Calculated properties

Within GW (G₀W₀@LDA), Pb substituting for Mg in Mg2C3 (C2/m) (12.5% Pb) is found to have a computed widest gap in the density of states around E_F of 1.817 eV and a computed E_gap (HOMO-LUMO) of 1.817 eV. Within hybrid DFT (HSE06), Mn_Fe in As1 Fe1 O6 Sr2 (I4/m) (1 in every 4 substituted) (remark: not the ground state) is found to have a computed widest gap in the density of states around E_F of 2.090 eV, a computed E_gap (HOMO-LUMO) of 2.090 eV, a total magnetic moment per cell of 19 μ_B and a largest local spin magnetic moment μ_spin of 4.144 μ_B. Within HLE16, Sr4PbO5 (I4) is found to have a computed widest gap in the density of states around E_F of 4.058 eV and a computed E_gap (HOMO-LUMO) of 4.058 eV. Within hybrid DFT (HSE06), Al_Sn (next to 6 S) in S3 Se1 Sn2 (P3m1) (1 in every 8 substituted) is found to have a computed widest gap in the density of states around E_F of 1.043 eV, a computed E_gap (HOMO-LUMO) of 0.000 eV, a total magnetic moment per cell of 0.973 μ_B and a largest local spin magnetic moment μ_spin of 0.076 μ_B. In experiments on undoped Cu2 O2 Sr1 (I41/amd), the band gap is 3.3 eV (298 K). Within DD-r2SCANH, Zr_Sr in Cu2 O2 Sr1 (I41/amd) (1 in every 6 substituted) is found to have a computed widest gap in the density of states around E_F of 1.465 eV and a computed E_gap (HOMO-LUMO) of 1.465 eV. Within hybrid DFT (HSE06), Sn_Ni in In1 Ni1 O3 (R3c) (1 in every 8 substituted) is found to have a computed widest gap in the density of states around E_F of 0.598 eV, a computed E_gap (HOMO-LUMO) of 0.598 eV and a largest local spin magnetic moment μ_spin of 1.605 μ_B. H5 K3 Mn1 (I4/mcm) was studied in hybrid DFT (HSE06) (remark: not the ground state), where its computed widest gap in the density of states around E_F equals 3.725 eV, its computed E_gap (HOMO-LUMO) equals 3.725 eV and its largest local spin magnetic moment μ_spin equals 3.757 μ_B. Al3 Ga2 P3 Sb2 (Cm) was studied in MGGAC, where its computed widest gap in the density of states around E_F equals 1.395 eV and its computed E_gap (HOMO-LUMO) equals 1.395 eV. Within hybrid DFT (HSE06), Ca1 O2 V1 (C2/m) is found to have a computed widest gap in the density of states around E_F of 2.954 eV, a computed E_gap (HOMO-LUMO) of 2.954 eV and a largest local spin magnetic moment μ_spin of 2.373 μ_B. In experiments on O6 Ru2 Sr1 (P-31m), the band gap is 0.4 eV (single crystal, 10 K, Ru L3 RIXS). Within M08-HX, O6 Ru2 Sr1 (P-31m) (remark: doubtful: the cells may be in different spin or electronic states, so their differences needn't come from the stated change) is found to have a computed widest gap in the density of states around E_F of 2.477 eV. Cd4 Hg1 Mg2 Se7 (R3m) was studied in DFT-PBEsol, where its computed widest gap in the density of states around E_F equals 0.287 eV and its computed E_gap (HOMO-LUMO) equals 0.287 eV. Within DFT (r2SCAN), Si substituting for Tl in Cs2NaTlF6 (Fm-3m) (1 in 4) is found to have a computed widest gap in the density of states around E_F of 3.989 eV and a computed E_gap (HOMO-LUMO) of 0.000 eV.